## CoB in Pnma, (100) surface, 5.1 Å film
DFT (LDA) results
work function Φ: 4.3 eV

## tetragonal ordered Zr₀.₄Ti₀.₆N in I4/mmm, C_{N} (next to 1 Ti and 5 Zr), doped with 20% carbon
DFT (LDA) results
density of electronic states g(E) within roughly 0.4 eV on either side of the Fermi level: 0.397 states/eV per atom

## hexagonal indium(II) sulfide (InS) in P6₃/mmc, 2D sheet, N = 2 layers
HSE06@PBE results
theoretical direct band gap: 2.194 eV
observed: bulk InS (Pnnm): smallest direct gap = 2.45 eV (single crystal, 290 K, electroreflectance)

## trigonal PtOS in P3m1
rVV10 results
C44: 31.20 GPa

## rhombohedral copper thiogallate (CuGaS₂) in R3̄m
vdW-DF results
density of electronic states g(E) within roughly 0.4 eV on either side of the Fermi level: 0.356 states/eV per atom

## orthorhombic VIrO₄ in Cmmm, (100) facet, 6.3 Å slab
DFT (LDA) results
average nearest-neighbor distance: 1.858 Å
slab thickness between the outermost nuclei: 5.977 Å
minimum interatomic distance: 1.727 Å

## trigonal B₂AsSb in P3m1
HSEsol results
theoretical VBM–CBM gap: 1.2 eV

## delafossite silver gallate in R3̄m, (112̄0) facet, 7.5 Å slab
HSE06@PBE results
theoretical VBM–CBM gap: 1.9 eV
observed: bulk AgGaO2 (3-layer polytype, R-3m): band gap = 2.5 eV (powder, diffuse reflectance)